{"formula": "orthorhombic antiperovskite Ba3GeO", "xc": "GW (G0W0 from r2SCAN)", "calculated E_gap [eV]": 0.7, "experimental value": "band gap = 0.58 eV (orthorhombic inverse perovskite, ceramic, 300 K, diffuse reflectance)"}
{"formula": "CuLa3PbSe7", "sg": "P6_3", "xc": "PBEsol", "mean atomic volume [A^3/atom]": 26}